First-principles data

TiPd2NiGe2 [P-4m2] by r²SCAN => lattice constant a 3.750 Å, lattice constant c 6.438 Å, density 8.520 g/cm³, mean distance to the nearest neighbour 2.567 Å
Cu2MgCl4 [Aem2], at 0.5 GPa by PBEsol => lattice constant a 7.355 Å, lattice constant b 7.649 Å, lattice constant c 10.52 Å, density 3.290 g/cm³, mean distance to the nearest neighbour 2.275 Å, shortest distance from Mg to its first shell of neighbours 2.330 Å
AgSnCl3 [P1] by PBEsol => lattice constant a 4.233 Å, lattice constant b 5.626 Å, lattice constant c 6.586 Å, density 3.658 g/cm³, mean distance to the nearest neighbour 2.554 Å
CoPd5Ni6 [Pmm2] by PBEsol => lattice constant a 2.618 Å, lattice constant b 4.204 Å, lattice constant c 13.45 Å, density 10.58 g/cm³, mean distance to the nearest neighbour 2.502 Å
tetragonal CrB, at 10 GPa by PBEsol => lattice constant a 2.864 Å, lattice constant c 15.39 Å, density 6.608 g/cm³, mean distance to the nearest neighbour 1.935 Å [experiment: CrB (MoB type (low-temperature modification), I41/amd) at ambient pressure: a = 2.94, c = 15.72 Å; CrB (tetragonal, I41/amd) at ambient pressure: density = 6200 kg/m³]
Hf3NbO8 [Cmmm], under uniaxial strain of -2% in the [001] direction by r²SCAN => lattice constant a 7.229 Å, lattice constant b 10.10 Å, lattice constant c 3.492 Å, density 9.857 g/cm³, mean distance to the nearest neighbour 2.162 Å, shortest distance from Nb to its first shell of neighbours 2.153 Å
MnFeRhGe [F-43m], under biaxial strain of -0.8% in the (111) plane by PBEsol => lattice constant a 5.801 Å, density 9.743 g/cm³, mean distance to the nearest neighbour 2.502 Å, shortest distance from Fe to its first shell of neighbours 2.500 Å, longest distance from Fe to its first shell of neighbours 2.547 Å, strain normal to the (111) plane 0.645 %
PdNi3Au3In3 [P3m1], -2.4% biaxial strain in the (0001) plane by r²SCAN => lattice constant a 4.221 Å, lattice constant c 10.89 Å, density 12.03 g/cm³, mean distance to the nearest neighbour 2.579 Å, shortest distance from Pd to its first shell of neighbours 2.571 Å, longest distance from Pd to its first shell of neighbours 2.938 Å
TiCo4Pt [F-43m], under biaxial strain of -1% in the (111) plane by PBEsol => lattice constant a 6.559 Å, density 11.27 g/cm³, mean distance to the nearest neighbour 2.436 Å, shortest distance from Co to its first shell of neighbours 2.296 Å, longest distance from Co to its first shell of neighbours 2.347 Å, strain normal to the (111) plane 0.968 %
InGa2TeSe2 [P3m1], under biaxial strain of +1% in the (0001) plane by HSE06+D3 => lattice constant a 3.995 Å, lattice constant c 25.18 Å, density 5.152 g/cm³, mean distance to the nearest neighbour 2.576 Å, shortest distance from Se to its first shell of neighbours 2.531 Å, longest distance from Se to its first shell of neighbours 2.630 Å
MgAl2Te4 [I422], at 4 GPa by r²SCAN => lattice constant a 7.660 Å, lattice constant c 6.544 Å, density 5.091 g/cm³, mean distance to the nearest neighbour 2.690 Å, mean distance from the Al site to its 4 nearest neighbours 2.599 Å
MgMoN2 [P63/mmc] by r²SCAN => lattice constant a 2.911 Å, lattice constant c 10.52 Å, density 6.379 g/cm³, mean distance to the nearest neighbour 2.127 Å [experiment: a = 2.924 Å (powder XRD)]
La4Au3Zn [Pmm2] by PBEsol => lattice constant a 3.952 Å, lattice constant b 4.714 Å, lattice constant c 11.38 Å, density 9.494 g/cm³, mean distance to the nearest neighbour 3.059 Å
Co9AgCu2 [P-1] by PBEsol => lattice constant a 3.527 Å, lattice constant b 4.340 Å, lattice constant c 9.715 Å, density 9.539 g/cm³, mean distance to the nearest neighbour 2.450 Å
Pd3PtNi6 [Pm], Pm chemical order, 54% hetero-pairs by r²SCAN => lattice constant a 6.340 Å, lattice constant b 2.660 Å, lattice constant c 7.694 Å, density 11.41 g/cm³, mean distance to the nearest neighbour 2.494 Å
FrRb2TaTe4 [I-42m] by HSE06 => lattice constant a 8.918 Å, lattice constant c 9.455 Å, density 4.793 g/cm³, mean distance to the nearest neighbour 3.027 Å